DFT results

Within HSE06, Sn substituting for Bi in SrCuBi [P-6m2] (1 in 8) (remark: doubtful) is found to have a DOS within ~0.4 eV of EF of 0.176 states/eV per atom.

Within r2SCAN, Zn_{Co} (site 1 of 6) in intermetallic CoPd [P3m1] (x_Zn = 16.7%) is found to have a cell parameter a of 2.681 Å, a lattice constant c of 25.61 Å, an average bond length at the dopant site (12 nearest neighbors) of 2.648 Å and a lattice volume change on a per-atom basis of 1.714 %.

Within vdW-DF-cx, GaS2 [P-1] (remark: doubtful: it includes the strain energy of another functional's geometry) is found to have a formation energy per atom of -0.57 eV/atom.

Within r2SCAN, Pb_{Ti} in L12 titanium trialuminide [Pm-3m] (substituted fraction x = 1/8) is found to have a substitution energy of 4.23 eV.

half-Heusler TiPtGe [F-43m] was studied in LDA, where its calculated largest eigenvalue gap in the neighborhood of the Fermi level equals 0.872 eV and its calculated HOMO-LUMO gap equals 0.872 eV.

the zirconium titanium carbide ZrTi5C6 [C2/m] was studied in LDA (remark: doubtful: it includes the strain energy of another functional's geometry), where its formation energy per atom equals -0.88 eV/atom.

Ga_{In} in intermetallic Au6In [P4/mmm] (substituted fraction x = 1/4) was studied in HSE06 (remark: doubtful), where its DOS within ~0.4 eV of EF equals 0.271 states/eV per atom.

Within PBEsol, intermetallic VFe8 [I4/mmm] (remark: doubtful) is found to have a DOS within ~0.4 eV of EF of 0.737 states/eV per atom, a spin polarization near the Fermi level of 15.34 % and a highest spin moment of any atom of 2.177 Bohr magnetons.

Zn substituting for Ag (3-fold site) in Ag4TeO4S [P213] (1 in 16) was studied in r2SCAN+D3(BJ), where its highest spin moment of any atom equals 0.062 Bohr magnetons.

L12 CrPt3 [Pm-3m] was studied in PBEsol, where its cell parameter a equals 3.860 Å, its crystal density equals 18.40 g/cm^3, its average distance from each atom to its closest neighbor equals 2.729 Å and its average bond length from Cr to its 12 closest atoms equals 2.729 Å. Measurements on it find a = 3.873 Å (diffraction).

Within r2SCAN, the rubidium difluoroiodate(100) surface [Pca2_1] (t_film = 4.2 Å) is found to have a valence band maximum below the vacuum level of 7.16 eV.

Zn5HgSe4Te2 [P31m] was studied in BEEF-vdW (remark: doubtful: it includes the strain energy of another functional's geometry), where its formation energy per atom equals -0.50 eV/atom.

Within HSE06, Se_{O} in K2H6PbO6 [R-3] (substituted fraction x = 1/24) is found to have a cell parameter a of 7.042 Å, a lattice constant c of 12.51 Å, a mean separation between the doped site and its nearest neighbour (NN) of 2.092 Å and a lattice volume change on a per-atom basis of 6.763 %.

Within r2SCAN+SOC, Sr_{Bi} (site 2 of 2) in rhombohedral barium bismuthate (substituted fraction x = 1/8) is found to have a substitution energy of -3.81 eV.

Within MS-PBEl, the intermetallic SrPt2CuGa(100) surface [I-4m2] (t_film = 6.3 Å) (remark: doubtful: it includes the strain energy of another functional's geometry) is found to have an E_surf of 1.01 J m⁻².

Within r2SCAN+SOC, neutral Vac_{Pt} (site 4 of 5) in intermetallic NbPt12Al3 [P4/mmm] (32 atoms/cell) is found to have a DOS within ~0.4 eV of EF of 0.434 states/eV per atom.

the intermetallic Au2AgZn(110) surface [P4/mmm] (t_film = 4.2 Å) was studied in r2SCAN (remark: doubtful), where its work function φ equals 4.56 eV.

Within PBEsol, SrMgAgAuZn [C2] is found to have a cell parameter a of 5.985 Å, a unit-cell edge length b of 12.27 Å, a lattice constant c of 4.085 Å, a crystal density of 7.290 g/cm^3, an average distance from each atom to its closest neighbor of 2.750 Å and an average bond length from Ag to its 5 closest atoms of 2.811 Å.

Within r2SCAN+D3(BJ), a sheet of TiSn2S6 [P-31m] (1 layer) is found to have an electron affinity of 6.22 eV.

Within PBEsol, a neutral Pt vacancy in PtNi4 [I4/m] (30-atom cell) is found to have a DOS within ~0.4 eV of EF of 1.512 states/eV per atom, a spin polarization near the Fermi level of -56.21 %, a net μ_spin per cell of 17.2 Bohr magnetons and a highest spin moment of any atom of 0.732 Bohr magnetons.

Within PBEsol, Bi_{Mn} in silver manganese telluride Ag4Mn3Te8 [R-3m] (substituted fraction x = 1/6) is found to have a substitution energy of 0.37 eV.

Ga substituting for Sn in TaFe2Sn [Fm-3m] (1 in 8) was studied in r2SCAN (remark: not the ground state), where its DOS within ~0.4 eV of EF equals 0.917 states/eV per atom, its spin polarization near the Fermi level equals -60.21 %, its net μ_spin per cell equals 26.8 Bohr magnetons and its highest spin moment of any atom equals 2.247 Bohr magnetons.

Neutral Vac_{As} (site 1 of 3) in In8As7Sb [P-4m2] (32 atoms/cell) was studied in r2SCAN, where its mean outward displacement of first-shell atoms from the defect site equals -0.273 Å and its largest displacement of a host atom equals 0.283 Å.

Within MACE-MPA-0 (machine-learned potential), Ti5ZnGa2 [I4/mmm] is found to have a cell volume per atom of 16.0 Å³ per atom.